DFT results

With r²SCAN, we obtain for GaAl3P2Sb2 in Cm a unit-cell edge length a of 13.59 angstrom, a lattice parameter b of 4.110 angstrom, a length of lattice vector c of 7.132 angstrom, a crystallographic density D_x of 3.861 g/cc, a mean NN distance of 2.448 angstrom and a lattice angle β of the conventional cell of 100.0 degrees.
Calculations on AgHS in No. 39 (ε_biax = +0.75% in the (100) plane) with HSE06+D3 yield a unit-cell edge length a of 4.662 angstrom, a lattice parameter b of 7.630 angstrom, a length of lattice vector c of 6.467 angstrom, a crystallographic density D_x of 4.070 g/cc, a mean NN distance of 1.689 angstrom and a min. Ag–1NN distance of 2.370 angstrom.
With r²SCAN, we obtain for Mg2PdO4 in No. 65 a unit-cell edge length a of 5.951 angstrom, a lattice parameter b of 8.486 angstrom, a length of lattice vector c of 3.001 angstrom, a crystallographic density D_x of 4.799 g/cc and a mean NN distance of 2.036 angstrom.
With r²SCAN, we obtain for brownmillerite Sr2In2O5 in No. 46 a unit-cell edge length a of 15.86 angstrom, a lattice parameter b of 6.067 angstrom, a length of lattice vector c of 5.837 angstrom, a crystallographic density D_x of 5.735 g/cc, a mean NN distance of 2.164 angstrom and a min. In–1NN distance of 2.026 angstrom. Measurements on it find a = 15.84, b = 6.049, c = 5.81 Å (diffraction, on the paper's own axes).
Calculations on InB4N5 in Imm2 with r²SCAN yield a unit-cell edge length a of 2.707 angstrom, a lattice parameter b of 14.04 angstrom, a length of lattice vector c of 3.875 angstrom, a crystallographic density D_x of 5.141 g/cc, a mean NN distance of 1.625 angstrom and a min. In–1NN distance of 2.053 angstrom.
Calculations on HfSe3 in No. 11 with r2SCAN+D3(BJ) yield a unit-cell edge length a of 5.398 angstrom, a lattice parameter b of 3.725 angstrom, a length of lattice vector c of 9.458 angstrom, a crystallographic density D_x of 7.319 g/cc, a mean NN distance of 2.531 angstrom and a lattice angle β of the conventional cell of 97.58 degrees. When it is measured, a = 5.379 Å (295 K, powder X-ray diffraction, on the paper's own axes).
With r2SCAN+D3(BJ), we obtain for V2Se in P4/nmm a unit-cell edge length a of 3.129 angstrom, a length of lattice vector c of 9.471 angstrom, a crystallographic density D_x of 6.479 g/cc, a mean NN distance of 2.533 angstrom and a Se–neighbour distance averaged over the 5 closest atoms of 2.524 angstrom.
With GGA-PBEsol, we obtain for Nb2Ni3Co in No. 166 a unit-cell edge length a of 4.712 angstrom, a length of lattice vector c of 11.66 angstrom, a crystallographic density D_x of 9.350 g/cc, a mean NN distance of 2.494 angstrom, a min. Co–1NN distance of 2.372 angstrom and a longest Co bond length in the first coordination shell of 2.372 angstrom.